With DFT (r2SCAN), we obtain for MgTiIn2 (space group P4/mmm) an absorptive part of the interband relative permittivity at 0.5 eV of 15, an absorptive part of the interband relative permittivity at 0.75 eV of 26, an absorptive part of the interband relative permittivity at 1 eV of 32, an absorptive part of the interband relative permittivity at 1.25 eV of 31, an absorptive part of the interband relative permittivity at 1.5 eV of 31 and an absorptive part of the interband relative permittivity at 2 eV of 22. Calculations on Rb6InP3S14 (space group C2/c) with r²SCAN+rVV10 yield a mh* along c of 2.0 m_0, an effective mass of holes normal to the (100) plane of 7.4 m_0 and a hole effective mass along b of 21 m_0. With r²SCAN shifted to the HSE06 gap, we obtain for NaZn3(H2AsO4)(AsO4)2 (space group C2/c) a refractive index in the long-wavelength limit of 1.76, a high-frequency dielectric constant of 3.10, a refractive index at 589 nm of 1.78, an optical birefringence (λ → ∞) of 0.035, a birefringence Δn at 589 nm of 0.036 and a constringence of 49. In experiments on it, the refractive index is 1.745 (at 589 nm, least principal value). With r²SCAN+rVV10, we obtain for Y6SnTe3Se2 (space group C2/m) a per-atom electron population of the occupied Y(4d) states of 2.1, a normalized first moment of the occupied Y 4d projected density of states about EF of -3.32 eV, a per-atom electron population of the occupied Sn(5s) states of 1.3, a normalized first moment of the occupied Sn 5s projected density of states about EF of -7.93 eV, a per-atom electron population of the occupied Sn(5p) states of 3.2 and a normalized first moment of the occupied Sn 5p projected density of states about EF of -2.17 eV. With r²SCAN+rVV10, we obtain for C6H12CaN4O9S2 (space group P-1) an average volume per atom of 9.6 Å3/atom. As measured, it has a volume of 10.04 Å³/atom (298 K, diffraction). Calculations on KPdCmO3 (space group C2/m) with r²SCAN shifted to the HSE06 gap yield a refractive index in the long-wavelength limit of 2.22, a high-frequency dielectric constant of 4.93, a refractive index at 589 nm of 2.34, an optical birefringence (λ → ∞) of 0.298, a birefringence Δn at 589 nm of 0.402 and a direct optical absorption onset E_onset at 1 μm⁻¹ of 2.59 eV. With DFT (r2SCAN), we obtain for GaRhO3 (space group R-3) an elastic constant C11 of 381 GPa, an elastic constant C12 of 181 GPa, an elastic constant C13 of 174 GPa, an elastic constant C33 of 312 GPa, an elastic constant C44 of 109 GPa and an elastic constant C14 of 2.7 GPa. Calculations on Ag2Br2F (space group Pnma) with DFT (r2SCAN) yield a ΔHf of -0.67 eV atom⁻¹. Calculations on Ni5SnSe2 (space group I4/mmm) with r²SCAN+rVV10 yield a DOS(EF) (with SOC) of 0.42 per eV per atom. Calculations on Y3Rh8In (space group R3m) with DFT (r2SCAN) yield an average volume per atom of 17.3 Å3/atom. With DFT (r2SCAN), we obtain for SrAl2Ge2O8 (space group C2/c) a per-atom electron population of the occupied Al(3p) states of 0.7, a normalized first moment of the occupied Al 3p projected density of states about the VBM of -2.83 eV, a per-atom electron population of the occupied Ge(4s) states of 0.5, a normalized first moment of the occupied Ge 4s projected density of states about the VBM of -6.86 eV, a per-atom electron population of the occupied Ge(4p) states of 1.0 and a normalized first moment of the occupied Ge 4p projected density of states about the VBM of -3.64 eV. With DFT (r2SCAN), we obtain for Zr5TaRh6 (space group C2/m) an elastic constant C11 of 258 GPa, an elastic constant C12 of 150 GPa, an elastic constant C13 of 134 GPa, an elastic constant C22 of 255 GPa, an elastic constant C23 of 174 GPa and an elastic constant C33 of 220 GPa. Calculations on NaAuH3 (space group P-1) with r²SCAN+rVV10 shifted to the HSE06 gap yield a theoretical excess of the optical onset over the energy gap of 0.16 eV, a direct optical absorption onset E_onset at 10 μm⁻¹ of 2.78 eV, a direct-transition absorption coefficient α(589 nm) of 0.00 per μm and an ideal PCE at 0.5 μm absorber thickness (direct transitions only) of 8.0 %. With r²SCAN+U, we obtain for MgMn2(PO4)2F2 (space group P1) an electric field gradient (EFG) Vzz at magnesium nuclei of 1.54 ×10²¹ V/m², an EFG asymmetry (Mg) of 0.76, an absolute value of eQV_zz/h at the magnesium nucleus of 7.40 MHz and a frequency of the uppermost Mg NQR line of 2.04 MHz. With DFT (r2SCAN), we obtain for Sc3NiAl2 (space group P4/mmm) a mean imaginary dielectric constant ε₂ due to interband transitions at wavelengths of 800 to 2500 nm of 30. Calculations on Na6NiCl8 (space group Fm-3m) with r²SCAN+U yield a shortest Ni–Cl distance of 2.46 Å and a shortest Na–Cl distance of 2.78 Å. With DFT (r2SCAN), we obtain for Cs2(NO2)(NO3) (space group Ima2) an electron DOS mass mde of 11 m_0, an electron effective density of states (Nc) at room temperature of 9.3e+20 per cm³, an energy separation between the two lowest conduction bands of 0.00 eV, a valence-band hole effective mass of 19 m_0, a hole DOS mass mdh of 15 m_0 and a 300 K effective density of valence-band states NV of 1.5e+21 per cm³. With DFT (r2SCAN), we obtain for RbHg3F9 (space group P6/mmm) an intensity reflection coefficient at 450 nm of 8 %, an intensity reflection coefficient at 550 nm of 22 %, an intensity reflection coefficient at 633 nm of 29 % and an intensity reflection coefficient at 650 nm of 30 %. With r²SCAN+rVV10, we obtain for R-13 (space group Cmc21) an effective electron mass in the b direction of 1.3 m_0, an electron effective mass along the a axis of 3.0 m_0 and an electron effective mass along c of 5.7 m_0. Calculations on CsZnAcF6 (space group Imma) with DFT (r2SCAN) yield a theoretical minimum direct band gap with spin-orbit coupling of 5.44 eV. With r²SCAN+rVV10, we obtain for strontium tetrachloroaluminate (space group I41/acd) a theoretical Eg^dir of 6.33 eV. With DFT (r2SCAN), we obtain for K2Sr2PuO6 (space group C2/m) a Pu magnetic moment of 2.07 μ_B. With DFT (r2SCAN), we obtain for YPd3Au3 (space group R-3) an unscreened Drude plasma energy of 3.51 eV, a plasmonic quality factor −ε1/ε2 at 633 nm of 0.17, a solar absorptance αs (opaque) of 40 %, a visible transmittance T_vis at a film thickness of 10 nm of 26 %, a hyperbolic bandwidth of 0.00 eV and a mean imaginary dielectric constant ε₂ due to interband transitions at wavelengths of 800 to 2500 nm of 38. Calculations on NaGaSeS (space group I212121) with hybrid DFT (HSE06) yield a theoretical energy band gap of 3.29 eV.